Benchmark for UIr (P21/c)

### Band gap
| source | value | notes |
|---|---|---|
| LDA | 0.00 eV | calculated |
| optPBE-vdW | 0.00 eV | calculated |
| PBEsol | 0.00 eV | calculated |
| measured | 0 eV | a metal, no gap |

### Net moment
| source | value | notes |
|---|---|---|
| optPBE-vdW | 0.665 μB/atom | calculated |
| PBEsol | 0.621 μB/atom | calculated |
| LDA | 0.422 μB/atom | calculated |
| measured | 0.25 μB | saturation moment per atom, 2 K, magnetisation along the easy axis |